First-principles data

| crystal | symmetry | system | theory | remark | result | experiment |
|---|---|---|---|---|---|---|
| Ga2 Hf1 Ir4 Zr1 | Cmmm, no. 65 | - | vdW-DF-cx | - | density of states within about 0.4 eV of the Fermi energy 0.246 states/eV per atom | - |
| Mg2 N3 P1 | Cmc2_1, no. 36 | -1% biaxial strain in the (100) plane | mBJ | - | calculated E_gap 5.37 eV | unstrained Mg2 N3 P1 (Cmc21): band gap 5.0 eV (powder, diffuse reflectance) |
| SiGeO4 | P1 | - | HSE06 | - | calculated Eg^dir 6.488 eV | - |
| Au2 Ba1 Ga2 | I4/mmm, no. 139 | +2.25% uniaxial strain along [001], other dimensions held | HSE12 | without LO-TO splitting | highest phonon wavenumber at q = 0 (without LO–TO splitting) 158 cm-1 | - |
| Rh2O3(II)-type indium oxide | - | +3% biaxial strain in the (010) plane, other dimensions held | HSE06 | - | calculated Eg^dir 2.167 eV; E_strained − E_unstrained 26.48 meV/atom; half-trace of the in-plane stress tensor (compression negative) 10.69 GPa | unstrained In2O3 (cubic, Ia-3): band gap 2.8 eV (direct) |
| Ta2PtCu3 | R-3m | - | optB88-vdW | - | calculated E_gap 0.00 eV | - |
| As3 Mn2 P5 | P1, no. 1 | - | r2SCAN | - | formation energy -0.19 eV per atom | - |
| Hg1 Sn1 Sr1 | P6_3mc, no. 186 | -2% uniaxial strain along [0001] | HSE06 | - | volume per atom 28.8 A^3/atom | - |
| Bi1 Cs1 S2 | R3m, no. 160 | - | PBEsol | - | c13 25.96 GPa; c33 76.38 GPa; c44 21.24 GPa; Poisson's ratio from the Hill-averaged bulk and shear moduli 0.279; polycrystalline longitudinal sound velocity 3.458 km/s; transverse sound velocity vt of the polycrystalline aggregate 1.913 km/s | - |
| yttrium oxyselenide (Y2O2Se) | P-3m1, no. 164 | -2% uniaxial strain along [11-20] | PBEsol | - | E_strained − E_unstrained 3.395 meV/atom; uniaxial tensile stress (negative in compression) -3.167 GPa | - |
| Be1 Cl4 Li2 | I-42m, no. 121 | - | PET-OMAD-S (machine-learned potential) | - | GH 5.99 GPa; E_Hill 16.09 GPa; c11 21.50 GPa; c12 11.81 GPa; c13 17.02 GPa; c33 25.05 GPa | - |
| Au6 Hg2 Pt3 Zn1 | Cmm2, no. 35 | -2% biaxial strain in the (100) plane | GAM | doubtful | E_strained − E_unstrained 4.766 meV/atom | - |
| Au1 In2 Nb1 | P4/mmm, no. 123 | - | PBEsol | without LO-TO splitting | highest phonon wavenumber at q = 0 (without LO–TO splitting) 200 cm-1 | - |
| In2 Ni1 Zr3 | P-3m1, no. 164 | - | PBEsol | - | volume per atom 19.8 A^3/atom | - |
| B1 Ca3 O3 Sb1 | P6_3/mmc, no. 194 | - | r2SCAN+D4 | - | static εr 12.3 | - |
| Al2 Lu1 N3 | Imm2, no. 44 | - | PET-OMat-S+D3(BJ) (machine-learned potential) | - | GH 78.66 GPa; E_Hill 204.0 GPa; Poisson's ratio from the Hill-averaged bulk and shear moduli 0.297; polycrystalline longitudinal sound velocity 6.645 km/s; transverse sound velocity vt of the polycrystalline aggregate 3.571 km/s; θD from the mean sound velocity 516.3 K | - |
| Fe1 Ni2 Te4 | C2/m, no. 12 | at 10 GPa | r2SCAN | without LO-TO splitting | highest phonon wavenumber at q = 0 (without LO–TO splitting) 249 cm-1 | - |
| Ag1 Au1 In1 Y3 | I4/mmm, no. 139 | - | PBEsol | - | formation energy -0.60 eV per atom | - |
| Al2 Ca1 Cu2 Sc1 | P-3m1, no. 164 | - | PBEsol | - | c33 95.45 GPa; c44 32.39 GPa; ħω_p (directional average) 4.350 eV; ab-plane unscreened plasma frequency 4.552 eV; ωp ∥ c 3.916 eV; orientationally averaged ρλ figure of merit 15.02 10⁻¹⁶ Ω m² | - |
| Cu4 S1 Se3 Sn2 Te2 | P1, no. 1 | - | MACE-MPA-0+D3(BJ) (machine-learned potential) | - | volume per atom 23.9 A^3/atom | - |
| Nb2MoPt | Fm-3m | - | TM | - | volume per atom 16.5 A^3/atom | - |
| Mg1 N2 Ti1 | Pmmn, no. 59 | - | DD-RSH-CAM | - | calculated E_gap 1.73 eV | - |
| tantalum pentoxide (Ta2O5) | Pbam, no. 55 | - | SevenNet-0+D3(BJ) (machine-learned potential) | doubtful: it relaxed to a cell whose proportions differ from the given one's by over 8% | formation energy -2.77 eV per atom | Ta2O5 (phase not stated): formation enthalpy -489 kcal/mol (298 K) |
| C1 N2 Ta2 W1 | Pm, no. 6 | - | PBEsol | without LO-TO splitting | highest phonon wavenumber at q = 0 (without LO–TO splitting) 764 cm-1 | - |
| Ga3 Hf2 N3 Zr4 | P1, no. 1 | - | r2SCAN | - | mean separation ⟨d⟩ between zirconium and its 3 closest neighbors 2.274 angstrom | - |
| magnesium oxide (MgO) | I4/m, no. 87 | - | HSE06+BSE | - | electron–hole binding energy of the lowest direct excitonic state 0.727 eV; energy of the first bright exciton 4.263 eV; refractive index n at 589 nm with electron-hole interaction 1.715 | MgO (Fm-3m): exciton binding 0.08 eV (by optical reflectance), refractive index 1.736 (mean index) |
| wurtzite zinc sulfide | - | -0.8% uniaxial strain along [11-20] | r2SCAN | - | lattice constant a 3.806 angstrom; length of lattice vector c 6.252 angstrom; density 4.149 g/cc; mean distance to the closest neighbouring atom 2.330 angstrom; shortest center-to-vertex distance in the Zn coordination polyhedron 2.330 angstrom; first-shell Zn bond distance (max.) 2.334 angstrom | unstrained ZnS (wurtzite 2H, P63mc): density 4.09 g/cm³ (X-ray density); unstrained ZnS (wurtzite, P63mc): a = 3.811, c = 6.234 Å (artificial material, X-ray diffraction) |
| TiPt6Pd | P4/mmm | at 10 GPa | r2SCAN | - | lowest zone-centre optic mode frequency (negative when imaginary) 91.72 cm-1 | - |
| Ni1 P4 Pd3 Ru4 | P-43m, no. 215 | - | r2SCAN | - | volume per atom 13.9 A^3/atom | - |
| NbW3S2Se6 | P3m1 | - | LDA (VWN) | - | calculated E_gap 0.00 eV | - |
| Cd1 Hg1 S4 Zn2 | R3m, no. 160 | -3% uniaxial strain along [11-20] | HSE06 | - | calculated E_gap 1.56 eV | - |
| KSnFI2 | P21/m | - | HSE06+D3(BJ) | - | volume per atom 30.1 A^3/atom | - |